{"formula": "B2CsO6Ta", "sg": "Amm2, no. 38", "xc": "r²SCAN", "mean atomic volume [Å³ per atom]": 15, "expt.": "B2CsO6Ta (Pmn21): volume = 14.41 Å³/atom (diffraction)"}
{"formula": "PdPt2Sn3Zr3", "sg": "P3m1, no. 156", "xc": "HSE", "calculated energy band gap [eV]": 1.1}